Calculated properties

| Compound | Space group | System | Method | Remark | ω$_{max}$(Γ) [cm^-1] | measured |
|---|---|---|---|---|---|---|
| AlWS$_{4}$ | Cmmm | - | r2SCAN | without LO-TO splitting | 442 | - |
| In4Se5S | Cm | -2.4% uniaxial strain along [010] | rVV10 | without LO-TO splitting | 265 | - |
| Sc$_{2}$CF$_{2}$ | R-3m | (0001) in-plane biaxial strain of +1.5% | HSE06+D3 | without LO-TO splitting | 677 | - |
| Ta$_{2}$CN | P3m1 | (0001) in-plane biaxial strain of -2% | r2SCAN | without LO-TO splitting | 698 | - |
| Ta$_{2}$Se | P4/nmm | (001) in-plane biaxial strain of +2% | HSE06+D3(BJ) | without LO-TO splitting | 238 | - |
| PbCsCO$_{3}$F | P-6m2 | - | PET-OMat-S (machine-learned potential) | without LO-TO splitting | 1387 | highest zone-centre phonon 1407 cm⁻¹ (vibrational spectroscopy) |
| Al$_{4}$P$_{2}$AsSb | P3m1 | - | PET-OMat-S (machine-learned potential) | without LO-TO splitting | 420 | - |
| MgSr$_{5}$O$_{6}$ | C2/m | +3% equibiaxial strain in (100), other strain components zero | r2SCAN | without LO-TO splitting | 434 | - |